| Formula | Symmetry | Method | Volume [Å³/atom] | expt. |
|---|---|---|---|---|
| intermetallic VCo3 | P63/mmc | LDA | 10 | VCo3 (P6/mmm): volume = 11.21 Å³/atom (diffraction) |
| monoclinic Sr2CaWO6 | - | vdW-DF-cx | 14 | volume = 13.84 Å³/atom (293 K, diffraction) |
| chalcopyrite cadmium tin arsenide | - | B3LYP | 30 | - |
| Cr5Ge3 (chromium germanide) | I4/mcm | PBE+D3 | 12 | - |
| zinc blende gallium nitride | - | optB86b-vdW | 12 | GaN (P63mc): volume = 11.52 Å³/atom (diffraction) |
| intermetallic GdPt | Pnma | HSE06+D3 | 21 | volume = 22.25 Å³/atom (diffraction) |
| zinc blende ZnSe | F-43m | revTPSS | 23 | volume = 22.55 Å³/atom (diffraction) |
| cubic Laves phase yttrium dialuminide | - | RPBE | 21 | - |
| Cu2CdSiS4 | Pmn21 | LDA | 18 | volume = 19.24 Å³/atom (diffraction) |
| rubidium hexafluorozirconate | P-3m1 | revPBE | 21 | volume = 17.60 Å³/atom (diffraction) |
| L12 CrPt3 | - | r²SCAN | 15 | volume = 14.52 Å³/atom (diffraction) |
| calcium fluoride | Fm-3m | vdW-DF3-opt2 | 13 | volume = 13.50 Å³/atom (100 K, diffraction) |